Compound & Space group & Case & Functional & Remark & Result & expt. \\
\hline
cubic CuMoTi2 & Fm-3m & - & PBEsol & - & bulk modulus 170 GPa & - \\
tetragonal FeHfNiSi2 & I-4m2 & - & PBEsol & - & density of states within about 0.2 eV of the Fermi level 0.577 states/eV per atom & - \\
hexagonal N5Nb3Ti2 & P-6m2 & - & mBEEF & doubtful & energy of formation -1.34 eV/atom & - \\
Al7As6Sb & R3m & - & PET-OMAD-S+D3(BJ) (machine-learned potential) & without LO-TO splitting & top optical phonon 388 cm-1 & - \\
LaIrCuZn & R3m & - & r2SCAN & - & elastic constant C13 63.18 GPa; elastic constant C33 126.7 GPa; elastic constant C44 22.73 GPa; Poisson's ratio (Hill average) 0.347; longitudinal speed of sound in a polycrystal 3.711 km/s; transverse speed of sound in a polycrystal 1.797 km/s & - \\
HgO2 & Pa-3 & at 15 GPa & MACE-MPA-0 (machine-learned potential) & - & volume 12.8 Å³/atom & HgO2 (Pbca) at ambient pressure: volume 14.62 Å³/atom (diffraction) \\
cubic CdH6IrNa & F-43m & - & SCAN & - & volume 9.1 Å³/atom & - \\
TiSTe & P-3m1 & -4.5% biaxial strain in the (0001) plane & LDA & - & lowest optical phonon at the zone centre (negative if imaginary) 46.61 cm⁻¹ & - \\
orthorhombic Cu5Mn & Cmmm & - & r2SCAN & - & density 8.579 g/cm³; mean distance to the nearest neighbour 2.545 Å; lattice constant a 3.649 Å; lattice constant b 10.85 Å; lattice constant c 3.646 Å; mean distance from the Cu site to its 12 nearest neighbours 2.569 Å & - \\
tetragonal AlW2 & I4/mcm & - & PBEsol & without LO-TO splitting & top optical phonon 545 cm-1 & - \\
Pd3Si2 & R-3m & +2.4% biaxial strain in the (0001) plane & HSE06 & - & volume 14.8 Å³/atom & - \\
Y3GaN & Pm-3m & - & HSE06 & - & density of states within about 0.2 eV of the Fermi level 0.334 states/eV per atom; shear modulus (Hill average) 73.44 GPa; Young's modulus (Hill average) 175.2 GPa; elastic constant C11 202.3 GPa; elastic constant C12 41.41 GPa; elastic constant C44 69.10 GPa & - \\
monoclinic BaO8P2Si & C2/m & external pressure of 3 GPa & r2SCAN & - & static permittivity 7.5 & - \\
orthorhombic Al2AsIn2N2P & Pmm2 & - & PBEsol & - & computed band gap 0.00 eV & - \\
tetragonal BaLiN & P42/mmc & in the LiSrN lattice & r2SCAN & - & density of states within about 0.2 eV of the Fermi level 0.066 states/eV per atom & - \\
Ti2IrSi3 & P4/mmm & - & PET-OMat-S (machine-learned potential) & - & elastic constant C44 61.00 GPa; Poisson's ratio (Hill average) 0.403; longitudinal speed of sound in a polycrystal 5.302 km/s; transverse speed of sound in a polycrystal 2.139 km/s; elastic Debye temperature 297.5 K & - \\
monoclinic SeTe3W2 & Cm & - & rVV10 & - & mean electron mass 0.51 m_e & - \\
fluorite-type Al2Cu & - & - & HSE06 & - & density of states within about 0.2 eV of the Fermi level 0.231 states/eV per atom; mean Fermi velocity 13.79 10⁵ m/s & - \\
orthorhombic AsNb8P7 & Cmm2 & external pressure of 12 GPa & r2SCAN & - & longest distance from P to its first shell of neighbours 2.520 Å; change in volume -5.460 % & - \\
β-HgS & F-43m & +3.6% [110]/[001] shear strain & PET-OMAD-S (machine-learned potential) & - & energy relative to the unstrained cell 2.381 meV/atom; shear stress 0.821 GPa & - \\
monoclinic AsCa2LiNaP & Pm & superlattice with 2/2 periodicity & r2SCAN & - & density 2.378 g/cm³; mean distance to the nearest neighbour 2.822 Å; lattice constant a 6.710 Å; lattice constant b 4.763 Å; lattice constant c 9.440 Å; β of the conventional cell 90.03 ° & - \\
cubic F6PbTi & Fm-3m & uniaxial strain ∥ [001]: +3%, transverse dimensions constant & r2SCAN & - & mean electronic relative permittivity 2.346; long-wavelength refractive index (mean over directions) 1.532; birefringence (extraordinary less ordinary index) -0.004 & - \\
monoclinic Ni3Sn4 & C2/m & external pressure of 15 GPa & r2SCAN & - & density of states within about 0.2 eV of the Fermi level 0.337 states/eV per atom & - \\
Sc4Sb3As & Pm-3m & - & LDA & - & shear modulus (Hill average) 43.50 GPa; Young's modulus (Hill average) 110.7 GPa; highest zone-centre vibration of the computed cell 251.9 cm⁻¹; energy of mixing from ScSb and ScAs in the Fm-3m structure 44.65 meV/atom; Poisson's ratio (Hill average) 0.273; longitudinal speed of sound in a polycrystal 4.940 km/s & - \\
monoclinic Al2InN4Sc & C2/m & (100) biaxial strain, ε = -0.8% & PBEsol & - & lowest optical phonon at the zone centre (negative if imaginary) 166.5 cm⁻¹; mean lattice thermal conductivity at 300 K 14.32 W/(m K); mean lattice thermal conductivity at 300 K with a single isotope of each element 14.33 W/(m K) & - \\
MgPt4AgSb & P4/mmm & - & PBEsol & - & lowest optical phonon at the zone centre (negative if imaginary) 70.10 cm⁻¹; resistivity from phonons at 300 K (in the basal plane) 8.050 μΩ cm; resistivity from phonons at 300 K (along c) 6.558 μΩ cm; electron-phonon coupling constant λ 0.184; electrons' mean free path at 300 K 19.73 nm & - \\
trigonal HfI6Ru & P-31m & (0001) biaxial strain, ε = -0.75% & HSE06+D3 & - & computed smallest direct gap 2.618 eV; energy relative to the unstrained cell 0.281 meV/atom; mean in-plane stress, positive in tension -0.108 GPa & - \\
monoclinic Al2Ga2P3Sb & C2 & external pressure of 6 GPa & HSE06 & - & computed smallest direct gap 1.688 eV & - \\
rhombohedral AlN5Sc2Y2 & R-3m & - & r2SCAN & - & computed band gap 0.58 eV & - \\
tetragonal CaMgSe2 & P4/mmm & - & PBEsol+D3 & - & volume 22.6 Å³/atom & - \\
Nowotny–Juza AsLiZn & - & - & SCAN & - & volume 17.0 Å³/atom & - \\
orthorhombic CrHf2N2Zr & Amm2 & - & PBEsol+DMFT & - & largest lasting moment of a d shell in the paramagnet 1.638 μB; largest instantaneous moment of a d shell 2.590 μB; mass enhancement of the quasiparticles 2.638 & - \\